- Al$_3$PAs$_2$ (P3m1, No. 156), +1% strain applied along the [1-100] axis: PBEsol (remark: without LO-TO splitting) ω$_{max}$(Γ) 425 cm^-1
- RbNaLiAs (R3m): PET-OMat-S (machine-learned potential) (remark: without LO-TO splitting) ω$_{max}$(Γ) 297 cm^-1
- silicon carbide (P3m1, No. 156), -1.5% (11-20) biaxial strain: Tersoff (force field) (remark: doubtful: the result may have an error that comes from the set-up or the analysis; without LO-TO splitting) ω$_{max}$(Γ) 1078 cm^-1; vs experiment: unstrained SiC (3C (zinc blende), F-43m): highest zone-centre phonon = 797.5 cm⁻¹ (292 K, FTIR reflectance)
- Cd2HgSTe2 (Imm2): PET-MAD-S 1.6 (machine-learned potential) (remark: without LO-TO splitting) ω$_{max}$(Γ) 226 cm^-1
- Cd$_5$HgS$_4$Te$_2$ (R3, No. 146): PBEsol (remark: without LO-TO splitting) ω$_{max}$(Γ) 275 cm^-1
- KPN₂ (Fd3̄m, no. 227): PBEsol (remark: without LO-TO splitting) ω$_{max}$(Γ) 1318 cm^-1
- Li$_2$MgSiSe$_4$ (Pmn2$_1$, No. 31): r2SCAN (remark: without LO-TO splitting) ω$_{max}$(Γ) 442 cm^-1
- Au$_2$InSb (Pm, No. 6), -1.5% strain applied along the [010] axis: r2SCAN (remark: without LO-TO splitting) ω$_{max}$(Γ) 143 cm^-1